When a (100)-cut slab of IrO2 (film thickness ~9 Å) is calculated with r2SCAN+SOC, the calculated band gap is 0.00 eV. When SrPbTi2O6 (Fm-3m) is calculated with HSE06, the calculated band gap is 3.21 eV. When Pb0.5Sr0.5TiO3 (alloy) is measured, the optical gap is 3.55 eV (film). When ZrTiSe2Te2 (Pm) is calculated with PBE+D3(BJ), the energy of formation is -1.01 eV/atom. When the (010) surface of PtNiCu2 (C2/m) (7.9 Å film) is calculated with optB88-vdW, the work function is 4.77 eV. When the (010) surface of Pd2GeSi (Pmc21) (12.3 Å film) is calculated with PBE, the density of states within about 0.2 eV of the Fermi level is 0.458 states/eV per atom. We ran PBE on Y2ScAlO6 (R3) and found that its mean electron mass is 1.33 m_e. We ran PBE on Ga incorporated on the Ru sublattice (Ga_Ru) in Sr2RuSnO6 (I4/m) (1 of 4 replaced) and found that its net spin moment of the cell is 7 μB and its largest spin moment on one atom is 1.522 μB. We ran PBE on the (11-20) surface of Ti4CN3 (R-3m) (6.0 Å film) and found that its mean distance to the nearest neighbour is 2.013 Å, its distance between the film's outermost nuclei is 4.604 Å and its shortest distance between two atoms is 1.981 Å. We ran LDA on a free-standing 2D crystal of Hf2TiSnS8 (Cm) (2L) (remark: doubtful) and found that its ionization energy is 6.32 eV. We ran PBE on delafossite PdCoO2(11-20) surface (R-3m) (film thickness 4.2 Å) and found that its density of states within about 0.2 eV of the Fermi level is 0.960 states/eV per atom. When RbYCdAs2(0 1 0) surface (Cmc21) (film thickness 7.5 Å) is calculated with PET-OMat-S (machine-learned potential), the surface energy is 0.71 J/m2. When CSi3(11-20) surface (P3m1) (film thickness 3.4 Å) is calculated with PW91, the calculated band gap is 0.18 eV. When Ti6VW3Si6 (P312) is calculated with PET-MAD-S 1.6 (machine-learned potential), the shear modulus (Hill average) is 104.3 GPa, the Young's modulus (Hill average) is 260.7 GPa, the highest zone-centre vibration of the computed cell is 445.7 cm⁻¹, the energy of mixing from Ti3V2Si3 and Ti3W2Si3 in the P63/mcm structure is -6.393 meV/atom, the Poisson's ratio (Hill average) is 0.250 and the longitudinal speed of sound in a polycrystal is 6.509 km/s. We ran SevenNet-l3i5 (machine-learned potential) on YAlO3 (R32) and found that its volume is 11.7 Å³/atom. Experiment gives YAlO3 (P63/mmc) a volume of 12.34 Å³/atom (diffraction). We ran r²SCAN on the neutral N vacancy (V_N) (next to 3 Hf and 2 Mo) in HfMoN2 (P-6m2) (simulation box of 32 atoms) and found that its density of states within about 0.4 eV of the Fermi level is 0.428 states/eV per atom. When neutral antisite La on the Cu sublattice (La_Cu) in 3R-LaCuO2 (simulation box of 32 atoms) is calculated with PBE+D3(BJ), the calculated widest gap near the Fermi level is 1.645 eV and the calculated gap between filled and empty levels is 0.000 eV. We ran LDA on WCu (Cmme) and found that its calculated band gap is 0.00 eV. When Ge2SnN4 (R3m) is calculated with PBE, the bulk modulus is 186 GPa. We ran SCAN on Si5Ge3 (P1) and found that its calculated widest gap near the Fermi level is 0.434 eV and its calculated gap between filled and empty levels is 0.434 eV. We ran PBEsol on TiWAgCu2(1 1 0) surface (I4mm) (film thickness 5.7 Å) and found that its density of states within about 0.2 eV of the Fermi level is 1.218 states/eV per atom. We ran PBEsol on rocksalt RbCl and found that its calculated widest gap near the Fermi level is 4.893 eV and its calculated gap between filled and empty levels is 4.893 eV. In experiments on it, the band gap is 8.2 eV (NaCl type). When neutral antisite vanadium on the Li sublattice in Li2VAlO4 (Pmmn) (32 atoms per supercell, pure elements as reference) is calculated with r2SCAN+rVV10, the defect formation energy is 2.90 eV. We ran MACE-MPA-0 (machine-learned potential) on PtPb4 (Ccce) and found that its volume is 28.6 Å³/atom. In the lab, PtPb4 (P4/nbm) shows a volume of 26.55 Å³/atom (diffraction). We ran revPBE+D3(BJ) on a free-standing 2D crystal of Mg4H2O5 (P-3m1) (1-layer slab) and found that its ionization energy is 3.51 eV. When the (001) surface of VF2 (P42/mnm) (8.2 Å film) is calculated with HSE06, the largest spin moment on one atom is 2.730 μB. When Pb2SnSe3(1 0 0) surface (Immm) (film thickness 10.7 Å) is calculated with RPBE (remark: doubtful: it includes the strain energy of another functional's geometry), the surface energy is 0.36 J/m2. When Sc3Al2N5(1 1 0) surface (I4/mmm) (film thickness 8.7 Å) is calculated with PBE, the electron affinity is 2.72 eV. We ran PBE on Co substituting for Ir in IrCuAl2 (P63mc) (1 in 8) (remark: doubtful: it includes the strain energy of another functional's geometry) and found that its substitution energy is 1.01 eV. We ran PET-OMAD-S+D3(BJ) (machine-learned potential) on the neutral Te vacancy (V_Te) (site 5 of 6) in BiSb3Te6 (P1) (30 atoms per supercell, pure elements as reference) and found that its defect formation energy is 1.54 eV. When Li2PdH4 (I4/mmm) is calculated with LDA, the energy of formation is -0.43 eV/atom. When SnPtS3Se (Pm) is calculated with GLLB-SC (remark: doubtful), the mean electron mass is 0.80 m_e. When a free-standing 2D crystal of CdI2-type SnSe2 (2L) is calculated with PBE+D3(BJ), the cleavage energy is 0.37 J/m2.